1. orthorhombic KNaCd2Bi2 (#38): HSE06 E_g^HSE06 0.00 eV
2. Sr4Co3RhO12 (P1): HSE06 E_g^HSE06 1.15 eV
3. cubic NaNiH3 (#221): HSE06 E_g^HSE06 2.17 eV
4. Mn3Al2B3O12 (Ia-3d): HSE06 E_g^HSE06 1.76 eV
5. Fe2O3 (Cmc21): HSE06 E_g^HSE06 4.15 eV; vs lab value: Fe2O3 (hematite, R-3c): band gap 2.2 eV
6. tetragonal Ba2Cu3O4Cl2 (#139): HSE06 E_g^HSE06 2.06 eV
7. Ba4Co3O9 (Cm): HSE06 E_g^HSE06 2.71 eV
8. Li2Ni3RuO8 (R-3): HSE06 E_g^HSE06 1.87 eV
9. tetragonal Cs2MnBr5 (#123): HSE06 E_g^HSE06 1.54 eV
10. cubic LiMn2Al (#216): HSE06 E_g^HSE06 0.00 eV
11. FeCrF6 (R-3): HSE06 E_g^HSE06 3.89 eV
12. rhombohedral Pb(OH)3 (#146): HSE06 E_g^HSE06 3.37 eV
13. monoclinic CuCoF6 (#12): HSE06 E_g^HSE06 3.06 eV
14. Mn3Cl2 (R-3m): HSE06 E_g^HSE06 0.00 eV
15. β-V2O5 (#11): HSE06 E_g^HSE06 2.90 eV; vs lab value: V2O5 (Pmmn): band gap 2.2 eV
16. α-NaFeO2 (#166): HSE06 E_g^HSE06 2.89 eV
17. tetragonal Ca2CuO2Cl2 (#139): HSE06 E_g^HSE06 3.05 eV; vs lab value: band gap 2.0 eV (single crystal, 77 K, scanning tunnelling spectroscopy)
18. NaEuPO4 (P1): HSE06 E_g^HSE06 3.15 eV
19. cubic Li2SrEuF6 (#225): HSE06 E_g^HSE06 3.88 eV
20. LaLuS3 (Cmcm): HSE06 E_g^HSE06 1.54 eV
21. triclinic K13Fe4O17 (#2): HSE06 E_g^HSE06 2.02 eV
22. double perovskite Sr2NiOsO6 (#87): HSE06 E_g^HSE06 0.59 eV
23. Cs2CoO3 (C2/m): HSE06 E_g^HSE06 3.06 eV
24. cubic Ba2YReO6 (#225): HSE06 E_g^HSE06 0.76 eV
25. K3Fe8F24 (C2): HSE06 E_g^HSE06 0.93 eV
26. monoclinic Au2CrF7 (#12): HSE06 E_g^HSE06 2.35 eV
27. rhombohedral FeF3 (#167): HSE06 E_g^HSE06 5.45 eV
28. Sr2CoCrO5 (Ima2): HSE06 E_g^HSE06 2.47 eV
29. LiMgBN2 (I-4m2): HSE06 E_g^HSE06 3.82 eV
30. cubic Hg3MnSe4 (#215): HSE06 E_g^HSE06 0.64 eV
31. monoclinic Cu3Mn3Ta2O12 (#8): HSE06 E_g^HSE06 1.08 eV
32. tetragonal Mn3CrO4 (#111): HSE06 E_g^HSE06 1.03 eV